Computed values

In-Au-Sn compound In$_{2}$Au$_{3}$Sn$_{2}$ in C2/m
functional: GGA-PBE
density of states within about 0.2 eV of the Fermi level: 0.456 states/eV per atom

Ta$_{4}$NbHfC$_{4}$ (tantalum niobium hafnium carbide) in C2/m
functional: MS2
computed band gap: 0.00 eV

TiMoS$_{4}$ (titanium molybdenum sulfide) in Pm, using the WMoS$_{4}$ cell parameters
functional: PBE+D3(BJ)
mean distance to the nearest neighbour: 2.390 Å
mean distance from the Ti site to its 6 nearest neighbours: 2.405 Å

C$_{3}$Si$_{5}$ in P3m1
functional: r²SCAN
formation energy: 0.08 eV/atom

tetragonal cesium superoxide, under an applied pressure of 0.5 GPa
functional: PET-OMAD-S (machine-learned potential)
volume: 21.7 Å³/atom
experimental value: CsO2 (I4/mmm) at ambient pressure: volume = 24.55 Å³/atom (diffraction)

TiZrN$_{2}$ (titanium zirconium nitride) in P4/mmm
functional: PET-OMat-S (machine-learned potential)
formation energy: -1.73 eV/atom

Y-Ni-Ga compound Y$_{4}$Ni$_{9}$Ga$_{5}$ in R$\bar{3}$m
functional: GGA-PBE
formation energy: -0.57 eV/atom

Cs$_{2}$CdSeSO$_{6}$ in R3m, under an applied pressure of 1.5 GPa
functional: r²SCAN
change in volume: -3.442 %